crystal & space group & case & theory & result & observed \\
\hline
Ca2SrPBi & - & (110)-oriented slab, about 9 Å thick (on the ordered crystal's own axes), with Sb for the outermost Bi & DFT-HSE06 & computed band gap 0.82 eV & - \\
CdHgSeTe & P3m1 & (11-20) surface, 4.6 Å film & DFT (LDA) & electron affinity 4.05 eV & - \\
InGaB2P2Sb2 & P3m1 & Si at the In position (site 2 of 2), 16.7% Si & DFT-PBE & computed gap between filled and empty levels 0.000 eV & - \\
CoC2N2S2 & C2/m & - & rVV10 & lattice constant a 10.29 Å; lattice constant b 3.650 Å; lattice constant c 5.943 Å; density 2.716 g/cm³; mean distance to the nearest neighbour 1.410 Å; β of the conventional cell 106.3 ° & a = 10.612, b = 3.709, c = 6.14 Å (1.5 K, neutron powder diffraction, on the paper's own axes), density = 1.955 g/cm³ \\